DFT results

ordered Hf0.25Zr0.75S2 (space group Amm2)
functional: PBE
remark: doubtful
orientationally averaged effective hole mass (harmonic average): 0.367 m_0

NaMnH3 (space group Pm-3m), -1.5% biaxial strain in the (111) plane
functional: PBE
remark: not the ground state; doubtful: it includes the strain energy of another functional's geometry
E_strain: 4.730 meV per atom

Cl3 Cs2 I3 Tl2 (space group R3m), -0.5% isotropic strain within the (0001) plane
functional: PBEsol
volume: 40 Å³ per atom

alpha-tungsten trioxide (space group P4/nmm), under uniaxial strain of +1% in the [110] direction
functional: PBEsol
E_strain: 2.106 meV per atom
applied uniaxial stress (σ > 0 for tension): 5.107 GPa

Al1 Ga1 In2 Sb4 (space group R3m)
functional: PBE
remark: doubtful: it includes the strain energy of another functional's geometry
E_f: -0.1 eV/atom

Pt1 Te4 Ti1 (space group P2/m)
functional: PET-OMat-S (machine-learned potential)
remark: doubtful: it includes the strain energy of another functional's geometry
E_f: -0.4 eV/atom

Mn4NiO5 (space group Amm2)
functional: PBE+U
volume: 13 Å³ per atom

Al1 Ga1 O3 (space group R3c)
functional: PBE
unit-cell edge length a: 4.931 angstrom
c-axis lattice parameter: 13.32 angstrom
crystallographic density Dx: 5.138 g/cm³
average nearest-neighbor distance: 1.900 angstrom

cubic cesium lead bromide, +1.5% isotropic strain within the (001) plane
functional: PBEsol
orientationally averaged effective hole mass (harmonic average): 0.126 m_0
observed: unstrained CsPbBr3 (Pnma): hole mass = 0.26 m_e (angle-resolved photoelectron spectroscopy)

ZrTi3O8 (space group C222), +0.5% uniaxial strain along [010]
functional: r2SCANh
theoretical band gap: 3.5 eV

ordered Mg0.4Zn0.6O (space group Imm2), +1% isotropic strain within the (001) plane
functional: PBEsol
remark: doubtful
orientationally averaged effective hole mass (harmonic average): 1.294 m_0

NaLaTi2O6 (sodium lanthanum titanate) (space group I-42m)
functional: PBE
unit-cell edge length a: 5.471 angstrom
c-axis lattice parameter: 7.875 angstrom
crystallographic density Dx: 4.982 g/cm³
average nearest-neighbor distance: 2.078 angstrom
shortest center-to-vertex distance in the Ti coordination polyhedron: 1.969 angstrom
distance from Ti to its farthest first-shell neighbor: 1.970 angstrom

Au1 Co1 La2 Sb4 (space group P-4m2)
functional: PET-OMat-S (machine-learned potential)
C44: 30.67 GPa

C1 In1 Sc1 Ti1 (space group P-6m2)
functional: PET-OMat-S (machine-learned potential)
C44: 52.51 GPa

Mo1 N3 Ta1 W1 (space group R3)
functional: PBE
C33: 724.8 GPa
C44: 145.4 GPa
Voigt-Reuss-Hill Poisson ratio ν_VRH: 0.276
longitudinal sound speed in the polycrystalline material: 6.716 km/s
transverse wave speed cT in a polycrystalline solid: 3.738 km/s
Debye temperature (elastic): 566.2 K

ordered Zr0.5Ti0.5Mn2 (space group P-3m1)
functional: PBE
net magnetic moment μ: 0.3 μB per atom

Bi1 Co3 Li2 O8 (space group R-3m), in the Li2Co3TaO8 lattice
functional: PBEsol
average nearest-neighbor distance: 1.906 angstrom
mean distance between the bismuth site and the 6 closest atoms: 2.095 angstrom

Cs4 S4 Sn1 (space group P-43m)
functional: LDA
E_f: -1.3 eV/atom

ordered ZrSe1.5Te0.5, 2D sheet
functional: PBEsol
theoretical band gap: 0.3 eV

ordered In0.875Ga0.125 (space group Cmmm), under uniaxial strain of +0.75% in the [100] direction
functional: PBE
remark: doubtful
E_strain: 0.309 meV per atom

ordered Ga0.875Al0.125Sb (space group P3m1)
functional: PBEsol
crystallographic density Dx: 5.396 g/cm³
average nearest-neighbor distance: 2.647 angstrom
unit-cell edge length a: 4.315 angstrom
c-axis lattice parameter: 28.43 angstrom
mean distance between the antimony site and the 4 closest atoms: 2.650 angstrom

MoCoSi (space group P-62m), +0.75% uniaxial strain along [11-20]
functional: LDA
density of electronic states g(E) within roughly 0.2 eV on either side of the Fermi level: 1.143 states/eV per atom

ordered Sn0.25Ge0.375Si0.375 (space group Cm), under uniaxial strain of +0.5% in the [100] direction
functional: PET-MAD-S 1.6 (machine-learned potential)
volume: 25 Å³ per atom

Fe2PtNi5 (space group Pmmm), -3.6% biaxial strain in the (100) plane
functional: EAM (force field)
volume: 11 Å³ per atom